Computed values

According to DFT-LDA, MgZrIrAl (space group F-43m) has a bulk modulus of 160 GPa.
At the r²SCAN level, IrCuO4 (space group Cmmm) shows a DOS near EF (about ±0.2 eV) of 0.434 states/eV per atom, a degree of spin polarisation around EF of 21.44 % and a largest local spin magnetic moment μ_spin of 0.665 μB.
At the CAM-B3LYP level, ZnInGaSnN4 (space group Amm2) (Cm order with 50% unlike pairs) (remark: doubtful: it includes the strain energy of another functional's geometry) shows an energy relative to the Pm ordering of 22.55 meV per atom.
At the SevenNet-0 (machine-learned potential) level, Hg2Mg3Se5 (space group R3m) shows a lowest zone-center optical phonon frequency (negative if imaginary) of 19.18 cm-1.
According to MGGAC, Sc3CoCu2 (space group P4/mmm) (on the lattice of Sc3CoAu2) has a magnetization M of 0.1 μ_B/atom.
According to WC, FeCoPtNi (space group P2/m) (+2% biaxial strain in the (100) plane) has a magnetization M of 1.4 μ_B/atom. Experiment gives unstrained Fe0.25Co0.25Ni0.25Pt0.25 (alloy, Fm-3m) a saturation moment per atom of 1.456 μB (50 K, isothermal magnetization curve).
At the HSE06+D3(BJ) level, C4H9N7 (space group P21/m) (at 6 GPa) (remark: doubtful) shows a conduction-band effective mass of 3.63 m_0.
According to r²SCAN, In2Al5As4Sb3 (space group R3m) (+0.75% uniaxial strain along [0001]) has a lattice parameter along the a axis of 4.239 Å, a c of 73.60 Å, a ρ_calc of 4.478 g/cm³, a mean distance to the closest neighbouring atom of 2.548 Å, a distance from antimony to the closest atom in its first coordination shell of 2.632 Å and a longest Sb–X distance (X = first-shell neighbor) of 2.822 Å.
At the HSE level, Ti2P2O9 (space group P21/c) shows a calculated smallest direct gap of 4.800 eV.
At the Stillinger-Weber (force field) level, Cd3S2Te (space group Cm) (P1 order) shows an atomic volume of 28 Å^3/atom.
At the PET-OMat-S (machine-learned potential) level, Sc2OsNi (space group P4/mmm) shows a formation energy per atom of -0.5 eV per atom.
According to GFN1-xTB (tight binding), WTiS4 (space group Cm) (remark: doubtful: it relaxed to a cell whose proportions differ from the given one's by over 8%; without LO-TO splitting) has a highest phonon wavenumber at q = 0 (without LO–TO splitting) of 401 cm-1.
According to PET-OMat-S (machine-learned potential), Cr4AlGa (space group Cmmm) has a lowest zone-center optical phonon frequency (negative if imaginary) of 172.0 cm-1.
According to r²SCAN, D03 Fe3Al (-2.4% uniaxial strain along [111]) has a DOS near EF (about ±0.2 eV) of 0.823 states/eV per atom, an average Fermi velocity of 3.255 10⁵ m/s, a degree of spin polarisation around EF of -58.77 % and a largest local spin magnetic moment μ_spin of 2.638 μB. Experiment gives unstrained Fe3Al (Fm-3m) an ordered moment of 1.46 μB (for Fe, Fe II site, average).
According to GGA-PBEsol, MnFeCo3Ni3 (space group C2/m) has a DOS near EF (about ±0.2 eV) of 1.219 states/eV per atom, a degree of spin polarisation around EF of -8.72 %, a G_VRH of 107.9 GPa, an aggregate Young's modulus Y (VRH) of 274.4 GPa, a largest local spin magnetic moment μ_spin of 2.705 μB and a Poisson's ratio (Voigt–Reuss–Hill average) of 0.272.
According to HSE, GaIn3AlN5 (space group R3m) (-2.25% uniaxial strain along [11-20]) has a calculated smallest direct gap of 1.072 eV, an energy difference ΔE with respect to the unstrained lattice of 4.426 meV per atom and a longitudinal stress in uniaxial tension (+) or compression (−) of -4.690 GPa.
According to MACE-MPA-0 (machine-learned potential), UAg2Si2 (space group I4/mmm) has a formation energy per atom of -0.1 eV per atom.
At the HISS level, EuCu4Sn2 (space group I4/mcm) shows a DOS near EF (about ±0.4 eV) of 0.229 states/eV per atom, a degree of spin polarisation around EF of -0.20 % and a largest local spin magnetic moment μ_spin of 7.002 μB.
At the HSE03 level, Mo2AuSe4 (space group Fd-3m) (remark: not the ground state) shows a magnetization M of 0.7 μ_B/atom.
At the HSE level, NbVS2Se2 (space group P-3m1) (no spin) shows a calculated VBM–CBM gap of 0.0 eV.
According to PBEsol+U, NaAgZnSnS4 (space group I-4) (+3% biaxial strain in the (100) plane) has a calculated VBM–CBM gap of 0.9 eV.
According to PBEsol+DMFT, Ti2Ag3 (space group Cmcm) has a largest lasting magnetic moment of any d shell in the paramagnetic regime of 0.735 μB, a max. instantaneous d moment of 1.811 μB and a m*/m_band of 1.756.
At the HSE level, Ag shows an aggregate shear-wave velocity VS of 1.684 km/s and an elastic Debye temperature θD of 216.3 K. In the lab, it shows a transverse speed of sound of 1.61 km/s (polycrystal, 295 K) and a Debye temperature of 215 K (representative value).
At the WC level, Mn2Co4AlGe (space group P4/mmm) shows a DOS near EF (about ±0.2 eV) of 0.409 states/eV per atom, a degree of spin polarisation around EF of 93.65 % and a largest local spin magnetic moment μ_spin of 2.766 μB.